| crystal | space group | system | method | remark | result | experimental value |
|---|---|---|---|---|---|---|
| wurtzite aluminum antimonide | - | - | GGA-PBEsol | - | G$_{H}$ 28.36 GPa; Young's modulus E in the Hill approximation 72.46 GPa; elastic constant C$_{11}$ 96.15 GPa; elastic constant C$_{12}$ 37.51 GPa; elastic constant C$_{13}$ 27.42 GPa | AlSb (F-43m): shear modulus = 33 GPa (polycrystal, 298 K), Young's modulus = 83 GPa (polycrystal, 298 K) |
| WRu$_{2}$Co | P4/mmm | - | MACE-MPA-0 (machine-learned potential) | - | formation energy from the elements -0.02 eV/atom | - |
| YBiCr2O6 | R3 | - | rVV10+U | doubtful | m$_{e}$* 1.74 m₀ | - |
| ScCo$_{3}$C | Pm$\bar{3}$m | - | LAK | - | volume 11.2 A^3/atom | - |
| zincblende indium phosphide | - | ε_[110] = -1.5%, uniaxial | optB88-vdW | - | calculated direct band gap 0.226 eV | unstrained InP (sphalerite, F-43m): band gap = 1.35 eV (at Γ) |
| GaAl$_{3}$As$_{4}$ | Amm2 | ε_[100] = +1.5%, uniaxial | r²SCAN+D3(BJ)-ATM | - | total energy per atom referenced to zero strain 1.854 meV per atom; σ (uniaxial, tension positive) 1.746 GPa | - |
| Mo2SSe3 | P3m1 | -1% biaxial strain in the (0001) plane | PET-OMAD-S+D3(BJ) (machine-learned potential) | - | total energy per atom referenced to zero strain 2.812 meV per atom; avg. in-plane stress (+ = tension) -2.561 GPa | - |
| Ta3Mn3Sb2 | Pmm2 | -2.4% biaxial strain in the (010) plane | GGA-PBE | - | net magnetic moment μ 0.67 μB per atom | - |
| NbW$_{2}$SiGe$_{5}$ | Cm | - | r²SCAN+SOC | doubtful: it includes the strain energy of another functional's geometry | formation energy from the elements -0.04 eV/atom | - |
| Zn3S2Te | P3m1 | - | GGA-PBE | - | formation energy from the elements -0.63 eV/atom | - |
| CoCu | P-6m2 | -2.4% biaxial strain in the (11-20) plane | WC | - | calculated band gap 0.00 eV | - |
| HfTiV$_{2}$S$_{8}$ | Cmm2 | - | AM05 | - | electronic density of states near the Fermi level (within about 0.4 eV) 0.551 states/eV per atom; spin polarisation near the Fermi level 16.67 %; largest on-site spin moment 0.399 Bohr magnetons | - |
| Hf$_{3}$Ti$_{5}$N$_{8}$ | P2/m | +3% (001) biaxial strain | RPBE | - | calculated band gap 0.00 eV | - |
| orthorhombic iron diselenide | - | ε_[010] = -1.2%, uniaxial | DFT-LDA | doubtful | calculated direct band gap 0.914 eV | - |
| tantala | Cmmm | -0.5% (010) biaxial strain | GGA-PBEsol | - | hole effective mass m$_{h}$* harmonically averaged over directions 2.085 m₀; total energy per atom referenced to zero strain 1.131 meV per atom; avg. in-plane stress (+ = tension) -2.697 GPa | - |
| Ti$_{5}$CoSb$_{2}$ | I4/mcm | -1.5% (100) biaxial strain | GGA-PBE | - | lattice parameter c 4.991 angstrom; density 6.579 g/cm³; mean NN distance 2.586 angstrom; smallest first-neighbour distance of cobalt 2.495 angstrom; longest Co bond length in the first coordination shell 2.564 angstrom; out-of-plane strain ε$_{⊥}$ for the (100) orientation 1.246 % | - |
| PbZnSiS$_{4}$ | R3m | - | PBE+D3(BJ) | - | electronic density of states near the Fermi level (within about 0.2 eV) 0.257 states/eV per atom | - |
| SnSi$_{5}$C$_{6}$ | P3m1 | - | GGA-PBEsol | - | calculated direct band gap 2.293 eV | - |
| wurtzite aluminum phosphide | - | at the lattice parameters of GaP | GW (G₀W₀@PBE) | - | calculated band gap 2.79 eV | unstrained AlP (F-43m): band gap = 2.45 eV (300 K) |
| TiSnSe4 | P3m1 | - | PBE+D3(BJ) | - | G$_{H}$ 19.02 GPa; Young's modulus E in the Hill approximation 48.31 GPa; elastic constant C$_{11}$ 107.0 GPa; elastic constant C$_{12}$ 28.09 GPa; elastic constant C$_{13}$ 14.35 GPa; elastic constant C$_{33}$ 35.61 GPa | - |
| germanium selenide | - | 2D slab | GGA-PBE | - | average in-plane Young's modulus Y$_{2D}$ 32.51 N/m | - |
| TiNb$_{2}$TaC$_{4}$ | P2/m | +2.4% equibiaxial strain in (100), other strain components zero | GGA-PBE | - | electronic density of states near the Fermi level (within about 0.2 eV) 0.365 states/eV per atom; total energy per atom referenced to zero strain 25.51 meV per atom; avg. in-plane stress (+ = tension) 15.24 GPa | - |
| MgZn$_{5}$Te$_{6}$ | Pmm2 | - | PET-OMAD-S (machine-learned potential) | - | lowest zone-center optical phonon frequency (negative if imaginary) 33.81 1/cm | - |
| Ni$_{3}$Cd$_{2}$Ga | P4/mmm | - | GGA-PBEsol | - | volume 13.6 A^3/atom | - |
| In$_{2}$AlN$_{3}$ | P3m1 | -1% (0001) biaxial strain | MACE-MPA-0+D3(BJ) (machine-learned potential) | - | total energy per atom referenced to zero strain 2.119 meV per atom; avg. in-plane stress (+ = tension) -2.484 GPa | - |
| BaSnHf$_{2}$O$_{6}$ | Pmm2 | - | rSCAN | doubtful: it includes the strain energy of another functional's geometry | formation energy from the elements -3.15 eV/atom | - |
| Ca3GeP | Pm-3m | - | SevenNet-0 (machine-learned potential) | - | G$_{H}$ 22.66 GPa; Young's modulus E in the Hill approximation 57.38 GPa; elastic constant C$_{11}$ 95.15 GPa; elastic constant C$_{12}$ 13.75 GPa; elastic constant C$_{44}$ 14.98 GPa; ν$_{H}$ 0.266 | - |
| TiW | Cmmm | ε_[001] = +1.2%, uniaxial | EAM (force field) | without LO-TO splitting | highest optical phonon frequency at Γ 274 1/cm | - |
| LiBS2 | P3m1 | - | SevenNet-l3i5 (machine-learned potential) | without LO-TO splitting | highest optical phonon frequency at Γ 831 1/cm | - |
| Hf$_{3}$VCN$_{3}$ | Amm2 | ferromagnetically ordered | r2SCAN meta-GGA | - | electronic density of states near the Fermi level (within about 0.4 eV) 0.272 states/eV per atom; spin polarisation near the Fermi level 10.91 %; largest on-site spin moment 1.608 Bohr magnetons | - |
| HfTiS4 | P-4m2 | - | r2SCAN meta-GGA | - | formation energy from the elements -1.33 eV/atom | - |
| coloradoite (mercury telluride) | - | ε_[110] = +1.6%, uniaxial | Stillinger-Weber (force field) | without LO-TO splitting | highest optical phonon frequency at Γ 170 1/cm | HgTe (zinc blende, F-43m): highest zone-centre phonon = 116 cm⁻¹ (film, 1.5 K, resonant Raman scattering) |